DFT results

Q: What does PET-OMAD-S (machine-learned potential) give for Pt3Pb2TeS (space group #160) (-1.5% uniaxial strain parallel to [0001]) (remark: doubtful: it relaxed to a cell whose proportions differ from the given one's by over 8%)?
A: The mean atomic volume is 22 Å³ per atom.

Q: What does DFT-PBE give for K2Na3Ag3Se4 (space group #8) (ε_biax = -1% in the (001) plane)?
A: The mean atomic volume is 29 Å³ per atom.

Q: What does DFT-PBEsol give for WSiC2 (space group #31) (ε_biax = +0.75% in the (010) plane)?
A: The mean atomic volume is 12 Å³ per atom.

Task: estimate the Tersoff (force field) result for α-GaN (+1% uniaxial strain parallel to [11-20]).
Answer: mean atomic volume 11 Å³ per atom
As measured, unstrained GaN (P63mc) has a volume of 11.52 Å³/atom (diffraction).

Q: What does vdW-DF-C09 give for CsKZnSe2 (space group #115)?
A: The mean atomic volume is 32 Å³ per atom.

Task: estimate the PBE+U result for EuRh6Ge4 (space group #187).
Answer: mean atomic volume 16 Å³ per atom

Task: estimate the PET-MAD-S 1.6 (machine-learned potential) result for Li6MgF8 (space group #225) (ε_biax = +2% in the (110) plane).
Answer: mean atomic volume 9 Å³ per atom

Q: What does DFT-PBE give for NaLiLa2Se4 (space group #123)?
A: The mean atomic volume is 27 Å³ per atom.

Q: What does MACE-MPA-0+D3(BJ) (machine-learned potential) give for Cu6Hg3As4S12 (space group #146) (+3% uniaxial strain parallel to [0001])?
A: The mean atomic volume is 20 Å³ per atom.
Experiment gives unstrained Cu6Hg3As4S12 (R3) a volume of 20.31 Å³/atom (diffraction).

Task: estimate the PET-OMat-S (machine-learned potential) result for In3Ga3NAs5 (space group Pm) (-0.8% uniaxial strain along [001]).
Answer: mean atomic volume 24 Å³ per atom

Task: estimate the DFT (LDA) result for rock-salt KF (ε_biax = +2.4% in the (001) plane).
Answer: mean atomic volume 18 Å³ per atom
Measurements on unstrained KF (Fm-3m) find a volume of 19.11 Å³/atom (diffraction).

Q: What does PET-MAD-S 1.6+D3(BJ) (machine-learned potential) give for ordered ZnSe0.5Te0.5 (space group #115) (+2% uniaxial strain parallel to [110])?
A: The mean atomic volume is 25 Å³ per atom.

Task: estimate the PET-OMat-S (machine-learned potential) result for Ni5Al3 (space group Cmmm).
Answer: mean atomic volume 12 Å³ per atom

Q: What does PET-MAD-S 1.6 (machine-learned potential) give for ordered Cs0.5Rb0.5F (space group #123)?
A: The mean atomic volume is 25 Å³ per atom.

Q: What does DFT (LDA) give for ZrSi5N8 (space group I-4) (+1.5% biaxial strain in the (001) plane)?
A: The mean atomic volume is 10 Å³ per atom.

Task: estimate the DFT-r2SCAN result for BiRuO3 (space group #161) (-1.2% uniaxial strain parallel to [0001]).
Answer: mean atomic volume 12 Å³ per atom

Q: What does PBE+D3 give for AuIn (space group #221)?
A: The mean atomic volume is 21 Å³ per atom.

Task: estimate the DFT-PBEsol result for NiSi2 (space group Fm-3m).
Answer: mean atomic volume 13 Å³ per atom
When it is measured, the volume is 13.17 Å³/atom (diffraction).

Task: estimate the SevenNet-0 (machine-learned potential) result for Sc6InN7 (space group #166) (ε_biax = +1% in the (0001) plane).
Answer: mean atomic volume 12 Å³ per atom

Q: What does DFT-PBEsol give for La2PtSiO6 (space group #148)?
A: The mean atomic volume is 12 Å³ per atom.

Task: estimate the DFT-PBEsol result for Co4NiSi10 (space group #139).
Answer: mean atomic volume 13 Å³ per atom

Task: estimate the PET-OMat-S+D3(BJ) (machine-learned potential) result for ZrMo2O8 (space group #164) (ε_biax = -0.75% in the (0001) plane).
Answer: mean atomic volume 17 Å³ per atom
Measurements on unstrained ZrMo2O8 (C2/c) find a volume of 13.00 Å³/atom (diffraction).

Task: estimate the DFT-PBEsol result for cubic Sr2MgWO6 (ε_biax = +3.6% in the (001) plane).
Answer: mean atomic volume 13 Å³ per atom

Task: estimate the MACE-MPA-0 (machine-learned potential) result for Zr3NbTi4Si8 (space group Pmm2) (-0.8% biaxial strain in the (001) plane).
Answer: mean atomic volume 16 Å³ per atom

Q: What does DFT-PBEsol give for SrSnZr2O6 (space group #123)?
A: The mean atomic volume is 14 Å³ per atom.

Q: What does PET-OMAD-S+D3(BJ) (machine-learned potential) give for MgCdZnSe3 (space group #156)?
A: The mean atomic volume is 25 Å³ per atom.

Task: estimate the DFT-r2SCAN result for In2NSb (space group #115).
Answer: mean atomic volume 24 Å³ per atom

Task: estimate the SevenNet-0 (machine-learned potential) result for L10 FePd (space group P4/mmm).
Answer: mean atomic volume 14 Å³ per atom

Task: estimate the DFT (LDA) result for fcc Sb.
Answer: mean atomic volume 27 Å³ per atom
In experiments on it, the volume is 24.49 Å³/atom (diffraction).

Task: estimate the SevenNet-l3i5 (machine-learned potential) result for Mg4GeSiO8 (space group #156).
Answer: mean atomic volume 11 Å³ per atom

Q: What does EAM (force field) give for Fe4Co3Ni (space group #123) (+1.5% uniaxial strain parallel to [110])?
A: The mean atomic volume is 11 Å³ per atom.

Task: estimate the DFT-PBE result for Si5Ge3 (space group P-43m).
Answer: mean atomic volume 22 Å³ per atom